| formula | space group | case | functional | remark | result | expt. |
|---|---|---|---|---|---|---|
| scheelite-type strontium molybdate(001) | - | 12.2 Å thick film | HSE06@PBE | - | E_vac − E_CBM 2.9 eV | - |
| PbSn2Si | P2_1/m | substitutional Sb on the Pb site, site fraction 1/8 | r²SCAN | - | density of states N(E) averaged over approximately E_F ± 0.4 eV 0.148 states/eV per atom | - |
| AlGaO3 | R-3 | - | PBE0@PBE | - | calculated energy gap 6.2 eV | AlGaO3 (alloy, R-3c): band gap 6.45 eV (film, XPS energy-loss onset) |
| 6H-cadmium iodide | P3m1 | nanosheet, 2-layer slab | GGA-PBE | - | calculated min. direct gap 2.513 eV | CdI2 (P63mc): smallest direct gap 3.8 eV (at an unstated temperature, by optical reflectivity, on a single crystal) |
| wurtzite copper(I) iodide | P6_3mc | - | GGA-PBEsol | - | calculated energy gap 1.2 eV | CuI (F-43m): band gap 2.95 eV |
| Si2CO2 | - | substitutional Ga on the Si site in a sheet, site fraction 1/8 | GGA-PBEsol | doubtful | total spin moment per cell 0.229 μB; highest spin moment of any atom 0.026 μB | - |
| PbZnSe2 | R3m | sheet, 1 layer | PBE+D3(BJ) | - | ionization potential (IP) 6.0 eV | - |
| SnPb2Se2Te | C2/m | Ga substituting for Sn, 1 in 5 | PET-MAD-S 1.6 (machine-learned potential) | - | substitution energy 0.2 eV | - |